First-principles data

trigonal Ru3SiP [P3m1, no. 156] by r²SCAN => formation energy -0.4 eV atom⁻¹
CsGdO2 [R3m] by r²SCAN => cell volume per atom 19 A^3/atom
PdPtGe [Pnma], (211) surface by r²SCAN => work function 4.9 eV
rhombohedral LiLa2VO6(0001) surface [R-3, no. 148] by r²SCAN => E_surf 0.8 J/m^2
Dy3Ni6Al2 [Im-3m] by r²SCAN => cell volume per atom 16 A^3/atom [lab value: volume 16.12 Å³/atom (diffraction)]
H|Ge1Si1|F at +2.5% strain with 5×10¹² electrons per cm² by VASP (PBE, rigid bands) => bandgap Stark shift 6 meV
orthorhombic LaNiIn2(0 1 0) surface [Cmcm, no. 63] by PET-MAD (on structures that it relaxed, not DFT) => activation energy for dissociative chemisorption of NH3(g) (ML potential energies and geometries) 0.00 eV, energy barrier for NH3(ads) dissociation from a machine learning force field (MLFF), with structures optimised by the same model 0.72 eV
monoclinic CrWO6 [P2_1, no. 4] by r2SCAN+rVV10 => cell volume per atom 13 A^3/atom